With r²SCAN+D3(BJ), we obtain for PtSe2O8 in C2/m (remark: doubtful: it relaxed to a cell whose proportions differ from the given one's by over 8%) a cell volume per atom of 14.1 Å3/atom.
With r2SCAN, we obtain for CaMg2PdPt in Cmcm (remark: doubtful) a density of electronic states g(E) within roughly 0.2 eV on either side of the Fermi level of 0.301 states/eV per atom.
Calculations on Cd4SnGeO8 in C2/m (under biaxial strain of +0.5% in the (010) plane) with MACE-MPA-0 (machine-learned potential) yield a strain-induced change in total energy of 0.411 meV atom⁻¹ and a mean in-plane normal stress in the tension-positive convention of 0.948 GPa.
Experiment gives unstrained ZnTe (F-43m) a hole mobility of 100 cm²/(V s) (298 K). Experiment gives unstrained ZnTe (sphalerite, F-43m) an electron mobility of 340 cm²/(V s) (298 K). With PBEsol on HSE06 bands + spin-orbit coupling, we obtain for cubic zinc telluride (strained +1.5% in shear between [001] and [110]) an electron mobility averaged over all directions at 300 K of 1252 cm²/Vs and a hole mobility at 300 K averaged over x, y and z of 174.9 cm²/Vs.
With HISS, we obtain for Au3NbSeS2Te in Cm a calculated bandgap of 1.66 eV.
With GFN1-xTB (tight binding), we obtain for Ga5As4Sb in R3m a cell volume per atom of 25.1 Å3/atom.
When CeO2 (Fm-3m) is measured, the thermal conductivity is 10.8 W/(m K) (300 K). With PET-OMat-S+D3(BJ) (machine-learned potential), we obtain for ceria (CeO2) in Fm-3m a minimum optical phonon frequency ω_min at the Γ point (imaginary modes negative) of 275.3 cm^-1, a κl,avg (300 K) of 14.38 W/(m K) and a lattice thermal conductivity (κxx + κyy + κzz)/3 at 300 K with one isotope per element of 14.40 W/(m K).
Calculations on Li2MgC2O6 in R-3m with PBEsol0 yield a cell volume per atom of 9.8 Å3/atom.
Calculations on ordered SrTe0.25Se0.75 in R-3m (at the lattice parameters of Ba4TeSe3) with HSE06 yield a calculated smallest direct gap of 2.670 eV.
Calculations on InSnF5 in Immm (under biaxial strain of -0.75% in the (001) plane) with HSE06 yield a calculated smallest direct gap of 3.926 eV.
Calculations on LaCuP in I41md with HSE06 yield a cell volume per atom of 20.1 Å3/atom.
Calculations on Ni3SnN in Pm-3m with MACE-MPA-0 (machine-learned potential) yield a cell volume per atom of 11.9 Å3/atom.
With HSE06, we obtain for MgPtAgIn in F-43m (at the lattice parameters of MgPtCuIn) a minimum optical phonon frequency ω_min at the Γ point (imaginary modes negative) of 103.4 cm^-1.
With PET-OMAD-S (machine-learned potential), we obtain for AuAgBi4 in P4/mmm a Hill-averaged shear modulus GH of 7.63 GPa, a modulus of elasticity (Hill average) of 22.00 GPa, a Poisson's ratio (Voigt–Reuss–Hill average) of 0.441, a longitudinal acoustic velocity (polycrystalline average) of 2.549 km s⁻¹, a polycrystalline shear wave velocity of 0.826 km s⁻¹ and a θD from elastic constants of 91.96 K.
Experiment gives unstrained PdTe (P63/mmc) a volume of 21.17 Å³/atom (diffraction). Calculations on kotulskite (palladium monotelluride) (+1.2% uniaxial strain parallel to [1-100]) with r2SCAN yield a cell volume per atom of 21.8 Å3/atom.
With PET-OMat-S (machine-learned potential), we obtain for NiZnAl in Imma a formation energy of -0.33 eV atom⁻¹.